[Stillinger-Weber (force field)] Cd5S4Se (space group R3m, #160): mean atomic volume = 25.4 Å³/atom
[PBE] TaNbAsP (space group Imm2, #44), (010) in-plane biaxial strain of +3%, no out-of-plane cell relaxation (remark: doubtful): density of electronic states g(E) within roughly 0.2 eV on either side of the Fermi level = 0.169 states/eV per atom
[MACE-MPA-0 (machine-learned potential)] LiBiO3 (space group R-3c, #167) (remark: without LO-TO splitting): highest-frequency Γ mode without LO–TO splitting = 635 cm^-1
[PBEsol] Na2KScF6 (space group Fm-3m, #225): ρ_calc = 2.324 g cm⁻³, mean NN distance = 2.272 Å, a-axis length = 8.868 Å, K-site bond length averaged over the 6 nearest neighbours = 2.435 Å
[PBE] L12 MnZn3 (remark: not the ground state): formation energy = -0.02 eV/atom
[PBE] SnSi4Ge5 (space group I-4m2, #119): formation energy = 0.06 eV/atom
[PBEsol] rock-salt TiN (space group Fm-3m), at 3 GPa: mean atomic volume = 9.2 Å³/atom [expt.: TiN (Fm-3m) at ambient pressure: volume = 9.49 Å³/atom (diffraction)]
[PBEsol] La2ScBiO6 (space group R3, #146): formation energy = -2.96 eV/atom
[PET-OMat-S (machine-learned potential)] Ta6SnGe (space group Pm-3, #200), (001) biaxial strain, ε = +1%: mean atomic volume = 18.3 Å³/atom
[PBE] Zn2As2O7 (space group C2/m), +1.5% biaxial strain in the (100) plane: a-axis length = 6.663 Å, b = 8.741 Å, lattice parameter c = 4.948 Å, ρ_calc = 4.679 g cm⁻³, mean NN distance = 1.783 Å, shortest O–neighbor distance in the first coordination shell = 1.715 Å
[PBE] Ca2MgPdCd (space group Imm2, #44): calculated electronic band gap = 0.00 eV
[optB86b-vdW] rock-salt ScN (space group Fm-3m, #225): Hill-averaged Poisson ratio = 0.189, polycrystalline longitudinal elastic wave velocity vl = 9.963 km s⁻¹, transverse elastic wave velocity in the polycrystal = 6.168 km s⁻¹, Debye temperature derived from elastic moduli = 901.6 K [expt.: Debye temperature = 721 K]
[PBEsol] AuNaTe4 (space group P2/c, #13): harmonic average of the effective mass of holes over crystal directions = 0.538 m0
[PBEsol] chalcopyrite ZnSiAs2 (space group I-42d, #122): effective mass of electrons = 0.34 m0
[PBE] LiBiTi2O6 (space group R3, #146): harmonic average of the effective mass of holes over crystal directions = 2.084 m0
[SCAN] LaPt2Si (space group R-3m, #166) (remark: doubtful: it includes the strain energy of another functional's geometry): formation energy = -1.24 eV/atom